{"compound": "MgSe", "system": "(11-20) film, about 8 Å thick", "method": "r²SCAN", "electron affinity [eV]": 3.05}
{"compound": "Ge₂NiPd", "space_group": "Pmn2₁, #31", "method": "PBEsol", "formation energy [eV/atom]": -0.40}
{"compound": "rutile GeO₂", "system": "(100)-oriented surface, film thickness 8.9 Å", "lab value": "bulk GeO2 (rutile, P42/mnm): band gap = 4.68 eV (10 K, optical absorption)", "method": "PBE+D3", "calculated smallest direct gap [eV]": 2.238}
{"compound": "AsTl", "system": "slab cut parallel to the (110) plane, approximately 9 Å thick, with P on the outermost As sites", "method": "r2SCAN+D3(BJ)", "ionization energy [eV]": 5.09}